In the lab, ScPt (Pm-3m) shows a = 3.27 Å (CsCl type). With LAK, we obtain for B2 ScPt a lattice parameter a of 3.318 Å. With r²SCAN+rVV10, we obtain for chromium(II) orthosilicate (Cr2SiO4) (Fddd, No. 70) a calculated band gap Eg of 2.38 eV. Experiment gives Ga1 Ti2 (P63/mmc) a volume of 16.15 Å³/atom (diffraction). Calculations on Ga1 Ti2 (P63/mmc, No. 194) with DFT-PBE yield a volume per atom of 16.2 Å³ per atom. Calculations on hcp lutetium with OFR2 yield a spin moment of lutetium of 0.00 μB.